First-principles data

chalcopyrite-type CuPN2 was studied in SG4, where its calculated VBM–CBM gap equals 1.73 eV.
B19 VPt (space group Pmma) was studied in LDA, where its average volume per atom equals 13.5 Å^3/atom. Measurements on VPt (P4/mmm) find a volume of 14.08 Å³/atom (diffraction).
Y2Ge2O7 (space group P21/m) was studied in MACE-MPA-0 (machine-learned potential), where its heat of formation equals -2.75 eV per atom.
Within HSE06, Y2AsTe (space group R-3m) is found to have a lowest Γ-point phonon frequency excluding acoustic modes (imaginary reported as negative) of 120.7 1/cm.
Pb6S2TeSe3 (space group Cm) was studied in PET-OMat-S (machine-learned potential), where its average volume per atom equals 29.8 Å^3/atom.
Within PBEsol, tetragonal BeZnSi2As4 (space group I-42m, No. 121) is found to have a hole conductivity effective mass (directional harmonic mean) of 0.182 m_0, a Hill-averaged shear modulus G_H of 51.13 GPa, a Young's modulus (Voigt–Reuss–Hill average) of 126.3 GPa, an elastic stiffness c11 of 128.0 GPa and an elastic stiffness c12 of 55.31 GPa.
tetragonal ZrNbZn6 (space group P4/mmm, No. 123) was studied in PBEsol, where its electronic DOS in a window of about ±0.2 eV centered on the Fermi energy equals 0.513 states/eV per atom, its Hill-averaged shear modulus G_H equals 63.94 GPa, its Young's modulus (Voigt–Reuss–Hill average) equals 163.5 GPa, its elastic stiffness c11 equals 175.4 GPa, its elastic stiffness c12 equals 99.06 GPa and its elastic stiffness c13 equals 95.04 GPa.
Within MACE-MPA-0 (machine-learned potential), tetragonal NaAgCdPbO4 (space group I-4, No. 82) is found to have a heat of formation of -0.99 eV per atom.